Computed values

## Mg2CdZnTe3Se in Pmm2
GW (G₀W₀@HSE06) results
theoretical bandgap energy: 2.5 eV

## LaSc2In3N6 in P3m1
r2SCAN+rVV10 results
remark: doubtful
directionally averaged hole effective mass (harmonic mean): 0.499 m_0

## MoAu2Cu in P4/mmm
PBEsol+DMFT results
maximum long-time d-shell magnetic moment in the paramagnetic phase: 0.181 μ_B
maximum instantaneous local moment of a d shell: 1.819 μ_B
quasiparticle mass enhancement: 1.113

## Ge5STe4 in R-3m
PBEsol results
lowest zone-center optical phonon frequency (negative if imaginary): -100.4 cm⁻¹

## MoSSe in Cm
HSE06 results
theoretical bandgap energy: 1.4 eV
experimental value: MoSSe (P3m1): band gap = 1.96 eV (film, 1 layer, 13 K, scanning tunnelling spectroscopy)

## Ca2MgTe3 in P-3m1
PBEsol results
remark: without LO-TO splitting
highest phonon wavenumber at q = 0 (without LO–TO splitting): 244 cm⁻¹

## Ga2O3 (gallium oxide) in Ia-3
TASK results
theoretical bandgap energy: 4.4 eV
experimental value: Ga2O3 (monoclinic, C2/m): band gap = 4.9 eV

## Sr2Au3Si in R-3m
LDA results
mean density of states in a window of roughly ±0.2 eV centred on E_F: 0.374 states/eV per atom

## SiGeO4 in P1, +1% biaxial strain in the (100) plane
LAK results
theoretical bandgap energy: 5.2 eV

## CuHg2GaSe4 in I-42m
PET-OMAD-S (machine-learned potential) results
remark: without LO-TO splitting
highest phonon wavenumber at q = 0 (without LO–TO splitting): 223 cm⁻¹

## Ag3AuTeSe in R3, +0.8% biaxial strain in the (0001) plane
r2SCAN results
remark: without LO-TO splitting
highest phonon wavenumber at q = 0 (without LO–TO splitting): 199 cm⁻¹

## Mg3ZnO4 in R-3m, +0.8% uniaxial strain along [1-100]
AM05 results
theoretical bandgap energy: 3.4 eV

## antifluorite rubidium sulfide in Fm-3m
LDA (VWN) results
theoretical minimum direct band gap: 2.107 eV

## Hg4SSe3 in P3m1
Stillinger-Weber (force field) results
atomic volume: 27 Å³ per atom

## Pd2Ge in I4/mmm
vdW-DF-cx results
mean density of states in a window of roughly ±0.2 eV centred on E_F: 0.292 states/eV per atom
Fermi velocity averaged over the Fermi surface: 9.348 10⁵ m/s
direction-averaged ω_p: 6.608 eV
in-plane Drude plasma frequency: 5.429 eV
Drude plasma frequency for light polarized along c: 8.489 eV
orientation-averaged ρλ product: 11.48 10⁻¹⁶ Ω m²

## VCrPt4 in Pmmm, +1.5% uniaxial strain along [010]
PBEsol results
mean density of states in a window of roughly ±0.2 eV centred on E_F: 0.761 states/eV per atom
spin polarization around the Fermi energy: 10.83 %
max. atomic spin moment m_s: 0.858 μ_B
E_strain: 2.310 meV atom⁻¹
axial stress under uniaxial loading (tensile positive): 3.638 GPa

## KN3 (potassium azide) in R-3m, +2.25% shear strain between [1-100] and [11-20]
DD-RSH-CAM results
theoretical minimum direct band gap: 8.332 eV

## VSi2 (vanadium disilicide) in Fddd, -1% biaxial strain in the (100) plane
HSE06 results
theoretical bandgap energy: 0.0 eV
experimental value: unstrained VSi2 (P6222): band gap = 0 eV (a metal, no gap)

## LaAg3Zn2 in P6/mmm, on the lattice of LaPt3Zn2
r2SCAN results
nearest-neighbor distance averaged over all atoms: 2.674 Å
avg. NN distance at the Ag site (8 neighbors): 2.680 Å

## full-Heusler MnFe2Si
SevenNet-l3i5 (machine-learned potential) results
formation energy: -0.4 eV per atom

## AgIrS2 in R-3m
optB88-vdW results
lowest zone-center optical phonon frequency (negative if imaginary): 58.51 cm⁻¹

## C2Cl4S2 in P2_1/c, at 6 GPa
r2SCAN+D3(BJ) results
maximum distance from S to its first-shell neighbors: 1.812 Å
(V − V_0)/V_0: -21.51 %

## AlB2-type hafnium diboride in P6/mmm
PET-OMAD-S (machine-learned potential) results
atomic volume: 10 Å³ per atom
experimental value: volume = 9.90 Å³/atom (diffraction)

## BaSrBi2O2S3 in Cm
HSE12s results
atomic volume: 24 Å³ per atom

## CaLa2In in P4/mmm
r2SCAN results
mean density of states in a window of roughly ±0.2 eV centred on E_F: 1.312 states/eV per atom
Fermi velocity averaged over the Fermi surface: 2.483 10⁵ m/s
direction-averaged ω_p: 2.812 eV
in-plane Drude plasma frequency: 3.135 eV
Drude plasma frequency for light polarized along c: 2.014 eV
orientation-averaged ρλ product: 17.60 10⁻¹⁶ Ω m²

## Heusler MnCo2Ti in Fm-3m, on the lattice of MnCo2Sn
PBEsol results
remark: without LO-TO splitting
highest phonon wavenumber at q = 0 (without LO–TO splitting): 233 cm⁻¹

## ZnZrRuRh in F-43m
PBEsol results
formation energy: -0.5 eV per atom

## CaAl2O4 (monocalcium aluminate) in P2_1/m
PBEsol results
theoretical minimum direct band gap: 5.122 eV

## CdSnS2 in P6_3mc
r2SCAN+rVV10 results
directionally averaged hole effective mass (harmonic mean): 0.901 m_0

## Al4PAs2Sb in I-42m
HSE06 results
remark: without LO-TO splitting
highest phonon wavenumber at q = 0 (without LO–TO splitting): 415 cm⁻¹

## Ag3Al in Imm2
PET-OMat-S (machine-learned potential) results
lowest zone-center optical phonon frequency (negative if imaginary): 55.87 cm⁻¹

## Al3GaO4 in P1, -2.4% uniaxial strain along [001]
SCAN+rVV10 results
atomic volume: 15 Å³ per atom